Simulation summary

zirconium titanate (ZrTiO₄) in Pc was studied in r2SCAN (remark: without LO-TO splitting), where its highest-frequency Γ mode without LO–TO splitting equals 875 cm⁻¹. As measured, ZrTiO4 (zirconium titanate, Zr/Ti disordered, Pbcn) has a highest zone-centre phonon of 790 cm⁻¹ (powder, Raman spectroscopy).